r²SCAN+rVV10 with independent particles and HSE06's gap, where absorption reaches 1 per μm predicts that CsInCl3 (space group I4/m) (on the r2SCAN+rVV10 structure) (remark: by direct transitions alone, 0.12 eV above the indirect gap) has a theoretical Eg^opt of 2.69 eV. Experimentally, it has an optical gap of 2.9 eV (charge-ordered distorted double perovskite, 300 K, optical absorbance in diamond anvil cell).
HSE06 gives L12 YPd3 a lattice parameter a of 4.096 Å. Measurements on it find a = 4.076 Å (ordered Cu3Au type).
SCAN predicts that orthorhombic Ir2S3 (space group Pbcn) has a formation enthalpy of -0.5 eV atom⁻¹. In the lab, it shows a formation enthalpy of -234 kJ/mol, or -0.485 eV/atom.
r²SCAN0 gives tetragonal ZnBr2 (space group I41/acd) a cell volume per atom of 31 Å^3/atom. Measurements on it find a volume of 29.42 Å³/atom (diffraction).
vdW-DF-cx predicts that NbMn2 Laves phase has a formation enthalpy of -0.2 eV atom⁻¹. In experiments on NbMn2 (P63/mmc), the formation enthalpy is -45.04 kJ/mol, or -0.1556 eV/atom (C14 Laves, MgZn2-type, 298 K, drop isoperibolic calorimetry in Ni bath).
vdW-DF3-opt2 predicts that AlB2-type TiB2 (space group P6/mmm) has a lattice parameter a of 3.022 Å and a lattice parameter c of 3.210 Å. As measured, TiB2 (P6/mmm) has a = 3.026, c = 3.213 Å (AlB2 type (C32), X-ray diffraction).
r²SCAN+D3 gives tetragonal LiBa4Ga5Se12 (space group P-421c) a cell volume per atom of 27 Å^3/atom. Experiment gives it a volume of 27.35 Å³/atom (93 K, diffraction).
vdW-DF-cx gives trigonal Li2ZrF6 (space group P-31m) a formation enthalpy of -3.5 eV atom⁻¹.
r²SCAN-L predicts that B2 IrAl has a cell volume per atom of 14 Å^3/atom.
HSE06 gives LaPO4 (space group P21/c) (on the r2SCAN structure) a theoretical electronic band gap of 7.5 eV. Experimentally, it has a band gap of 8.7 eV.
PBEsol predicts that tetragonal Y2Fe14B (space group P42/mnm) has a vL of 5.18 km s⁻¹, a transverse elastic wave velocity of 3.12 km s⁻¹ and a Debye temperature of 444 K. In the lab, it shows a Debye temperature of 429 K (298 K).
r²SCAN+rVV10 gives cubic GaV4Se8 an atomisation energy per atom of 4.34 eV atom⁻¹.